First-principles data

* Ga₄AsSb₃ (#38): GGA-PBEsol heat of formation -0.14 eV/atom
* Ag₄TiTe₄ (#121): r²SCAN (remark: doubtful) average κL at room temperature 0.776 W m-1 K-1, lattice thermal conductivity perpendicular to the c axis at room temperature 0.883 W m-1 K-1, κph ∥ c at room temperature 0.563 W m-1 K-1, average κL at room temperature (isotopically pure) 0.779 W m-1 K-1
* Ba₄AgAu₃Sb₄ (#5): r²SCAN crystal density 7.620 g/cm³, avg. NN distance rNN 3.045 Å, a-axis length 6.751 Å, b-axis length 16.59 Å, c-axis length 6.751 Å, conventional unit-cell parameter β 90.20 degrees
* Al2B3P4N (R3m): PET-OMAD-S (machine-learned potential) average volume per atom 13.4 Å3/atom
* MoPtAl₂ (#123), biaxially strained by -3% in the (001) plane: rev-vdW-DF2 lowest optical-branch frequency at the BZ center (negative for an imaginary mode) 116.1 cm^-1
* NiPd₅Ag₂ (#10): optB86b-vdW+SOC total magnetic moment per atom 0.23 Bohr magnetons per atom
* SrAu₂Si₂ (#139), lattice parameters set to LaAu₂Si₂ values: optPBE-vdW lowest optical-branch frequency at the BZ center (negative for an imaginary mode) 47.02 cm^-1
* CsKPF₆ (#156): HSE average volume per atom 19.5 Å3/atom
* Pb₂ZnS₃ (#71), lattice parameters set to Pb₂CdS₃ values: HISS computed bandgap energy 1.07 eV
* Al5NP4 (I-4): PET-OMAD-S (machine-learned potential) heat of formation -0.67 eV/atom
* Hf₄PtZn (#123): r²SCAN DOS near EF (about ±0.2 eV) 0.590 states/eV per atom, free-carrier plasma energy averaged over all directions 3.852 eV, Drude ħω_p (ab-plane component) 4.084 eV, Drude plasma energy ħω_p along the c axis 3.342 eV, ρ × λ (directional average) 15.50 10⁻¹⁶ Ω m², (ρλ)_ab 14.00 10⁻¹⁶ Ω m²
* BaLaF5 (C2/c): r²SCAN+SOC heat of formation -4.36 eV/atom
* ZnAl2SnO6 (P-3m1), +0.8% biaxial strain in the (0001) plane: MACE-MPA-0+D3(BJ) (machine-learned potential) total energy per atom referenced to zero strain 1.386 meV/atom, mean in-plane stress (negative in compression) 2.436 GPa
* BaLaS₂F (#129): optB86b-vdW computed bandgap energy 0.61 eV
* HfTi₂Ag₂NiAl₃ (#38): AM05 computed bandgap energy 0.00 eV
* TiNbCN (#123): LDA heat of formation -1.35 eV/atom
* NaCsTe (#216): GGA-PBEsol average volume per atom 46.1 Å3/atom
* Rb₂SnBrI₃ (#71): PET-OMat-S (machine-learned potential) (remark: without LO-TO splitting) highest-frequency Γ mode without LO–TO splitting 89 cm^-1
* Sr₂Cu₂In (#71): HSE average volume per atom 26.4 Å3/atom
* CdZn₂S₃ (#156), under an applied pressure of 1.5 GPa: SCAN+rVV10 computed bandgap energy 1.97 eV
* InScCu2O2Te2 (P4mm): SevenNet-l3i5 (machine-learned potential) heat of formation -1.19 eV/atom
* InGaAl₂N₄ (#166), biaxially strained by -1% in the (0001) plane: PBEsol on HSE06 bands+SOC electron mobility averaged over all directions at room temperature 471.2 cm² V⁻¹ s⁻¹, electron mobility at room temperature averaged over directions in the strained plane 434.2 cm² V⁻¹ s⁻¹, μe,⊥(300 K) along the strain-plane normal 545.3 cm² V⁻¹ s⁻¹, hole mobility at room temperature averaged over x, y and z 27.72 cm² V⁻¹ s⁻¹, mean mobility of holes parallel to the strained plane at room temperature 31.02 cm² V⁻¹ s⁻¹, μp normal to the strained plane at room temperature 21.11 cm² V⁻¹ s⁻¹
* InAl2As2Bi (P3m1): SevenNet-0 (machine-learned potential) B0 47 GPa
* Sr₂PdAg (#123): GGA-PBEsol ΘD (elastic) 194.9 K
* KCuO (Cmcm): HSE03 computed bandgap energy 2.34 eV
* Mg₅ZnO₆ (#155), (0001) in-plane biaxial strain of +1%, no out-of-plane cell relaxation: r²SCAN total energy per atom referenced to zero strain 1.985 meV/atom, mean in-plane stress (negative in compression) 3.150 GPa
* LiO (#71): DSH computed bandgap energy 6.94 eV; vs observed: LiO (P63/mmc): optical gap = 3.0 eV (powder, 295 K, UV/Vis diffuse reflectance)
* Al₃P₂As (#119): LDA heat of formation -0.56 eV/atom
* ScInS₃ (#11), +1.5% [010] uniaxial strain, lateral dimensions fixed: rVV10 total energy per atom referenced to zero strain 1.438 meV/atom, uniaxial stress (tension positive) 1.208 GPa
* ZrAu (#129): rev-vdW-DF2 DOS near EF (about ±0.4 eV) 0.548 states/eV per atom
* chalcopyrite AgGaS₂ (#122): r²SCAN (remark: doubtful: two programs disagree under PBEsol) κph ∥ c at room temperature 1.187 W m-1 K-1, average κL at room temperature (isotopically pure) 1.302 W m-1 K-1; vs observed: thermal conductivity = 1.4 W/(m K) (along c, 293 K)
* Ag₅Al (#123), uniaxial [100] strain of +0.75%: LDA DOS near EF (about ±0.2 eV) 0.281 states/eV per atom, total energy per atom referenced to zero strain 0.282 meV/atom, uniaxial stress (tension positive) 0.366 GPa